Task: estimate the r²SCAN result for shandite-type Ni₃Sn₂S₂ in R3̄m (external pressure of 2.5 GPa).
Answer: average volume per atom 15.8 Å^3/atom
When Ni3Sn2S2 (R-3m) at ambient pressure is measured, the volume is 16.19 Å³/atom (diffraction).

Q: What does PBEsol give for perovskite potassium magnesium fluoride in Pm3̄m (external pressure of 3 GPa)?
A: The minimum optical phonon frequency ω_min at the Γ point (imaginary modes negative) is 162.3 cm^-1, the orientation-averaged phonon thermal conductivity at room temperature is 7.428 W/m·K and the direction-averaged lattice contribution to the thermal conductivity at room temperature with every element isotopically pure is 7.502 W/m·K.
In the lab, KMgF3 (Pm-3m) at ambient pressure shows a thermal conductivity of 10 W/(m K) (295 K).